Q: What does r²SCAN+D4 give for Cu₂MoBr₆ (R-3, #148)?
A: The ΔHf is -0.53 eV/atom.

Task: estimate the DFT (r2SCAN) result for LaGeBi (Cmcm, #63).
Answer: bulk modulus 62 GPa

Q: What does DFT (r2SCAN) give for Cu₂InBSe₄ (I-42m, #121)?
A: The crystal density is 5.79 g/cm3, the formation energy ΔEcp relative to the most competing phases is 47 meV/atom and the E_coh is 3.66 eV/atom.

Task: estimate the DFT (r2SCAN) result for Br at an interstitial site in Fe₂CoSn (F-43m, #216) (remark: with the framework broken).
Answer: binding energy Eb of one inserted Br atom -6.33 eV

Task: estimate the DFT (r2SCAN) result for NaYZnWO₆ (P2₁, #4).
Answer: cell volume per atom 11.5 Å³ per atom

Q: What does r²SCAN+U give for double perovskite Sr₂CoTeO₆?
A: The calculated smallest valence-to-conduction band separation at the same k-point is 2.49 eV and the bandgap calculated with spin–orbit coupling (SOC) is 2.49 eV.

Q: What does DFT (r2SCAN) give for In₆WO₁₂ (R-3, #148)?
A: The shear modulus μ is 70 GPa and the Young modulus is 184 GPa.

Task: estimate the DFT (r2SCAN) result for Ca₄Ni₃(CN)₂C (C2/m, #12).
Answer: crystal density 3.74 g/cm3, formation energy ΔEcp relative to the most competing phases 72 meV/atom, E_coh 5.02 eV/atom and total DOS at the Fermi energy 0.40 per eV per atom

Task: estimate the r²SCAN+rVV10 result for RbTbTe₂(0001) surface (R-3m, #166).
Answer: E_surf 0.50 J m-2

Q: What does RPA, on RPBE's structures give for Rh₂SnSb(110) surface (Pmc2₁, #26)?
A: The adsorption energy of CO in the random phase approximation is -0.99 eV.

Task: estimate the DFT (r2SCAN) result for Ruddlesden-Popper Sr₂ZrO₄.
Answer: ΔHf -3.38 eV/atom

Q: What does DFT (r2SCAN) give for Y₃Pd (Pnma, #62)?
A: The net magnetic moment μ is 0.18 μB per atom.

Task: estimate the DFT (r2SCAN) result for ZnWN₂ (P6₃/mmc, #194).
Answer: net magnetic moment μ 0.00 μB per atom

Task: estimate the DFT (r2SCAN) result for CeZnGe (P63/mmc).
Answer: ΔHf -0.74 eV/atom

Task: estimate the a search for surface states (r²SCAN) result for AgCd₂InS₄ (Cm, #8).
Answer: calculated extension of empty surface states into the gap from the conduction band edge 0.00 eV, calculated band gap narrowing due to occupied surface states 0.00 eV and calculated part of the energy gap Eg taken up by surface states 0.00 eV

Task: estimate the HSE06+D3 result for ZnSnC₈O₈N₁₂H₂₀Cl₄ (P1, #1) (spin-restricted).
Answer: calculated VBM–CBM gap 4.74 eV

Q: What does hybrid DFT (HSE06) give for B1 KI?
A: The calculated smallest valence-to-conduction band separation at the same k-point is 4.94 eV and the bandgap calculated with spin–orbit coupling (SOC) is 4.59 eV.
Experiment gives it an optical gap of 5.8 eV (lowest absorption peak) and a band gap of 6.2 eV (B1 (NaCl-type)).

Q: What does r²SCAN+rVV10 give for the (311) surface of Hf4Zn2N (Fd-3m)?
A: The E_surf is 2.40 J m-2.

Task: estimate the DFT (r2SCAN) result for the (01-18) surface of ZrTa2C2 (R-3m).
Answer: E_surf 2.60 J m-2

Task: estimate the the Bethe-Salpeter equation (on r²SCAN's bands) result for Ca₈Nb₇VO₂₄(O₂)₄ (P1, #1).
Answer: lowest singlet exciton binding energy from the Bethe–Salpeter equation 1.626 eV, total oscillator strength density of the lowest-lying bright exciton 0.16 per nm³, polarization-maximized oscillator strength of the lowest bright excitonic transition 0.5 per nm³ and exciton singlet–triplet splitting 612.9 meV

Q: What does DFT (r2SCAN) give for Zn₁₇W₁₈TcN₃₆ (Cm, #8)?
A: The crystal density is 11.73 g/cm3, the formation energy ΔEcp relative to the most competing phases is 87 meV/atom and the E_coh is 5.20 eV/atom.

Task: estimate the RPBE result for FeCo₄Al(11-20) surface (P3m1, #156) (slab: large).
Answer: DFT-RPBE adsorption energy E_ads of O -0.455 eV

Q: What does a learned potential, quasi-harmonic to first order, on a structure that the potential relaxed and DFT didn't give for MoPt3Si4 (Pnma)?
A: The mean linear thermal expansivity at room temperature calculated with a machine-learned force field (MLFF) is 7.4 10⁻⁶/K, the average coefficient of linear thermal expansion between 300 and 1000 K from a machine-learned interatomic potential is 8.0 10⁻⁶/K, the average Grüneisen parameter at room temperature from a machine-learning potential is 1.84, the thermal pressure coefficient at room temperature from a machine-learning potential is 4.60 MPa/K, the lattice thermal expansion coefficient (1/a)(da/dT) at room temperature with an ML potential is 9.3 10⁻⁶/K and the linear thermal expansivity parallel to b at room temperature (machine-learned force field) is 3.5 10⁻⁶/K.

Task: estimate the hybrid DFT (HSE06) result for Sr2HfS4 (Pbca).
Answer: calculated smallest valence-to-conduction band separation at the same k-point 2.46 eV, bandgap calculated with spin–orbit coupling (SOC) 2.41 eV, crystal density 4.39 g/cm3 and formation energy ΔEcp relative to the most competing phases 40 meV/atom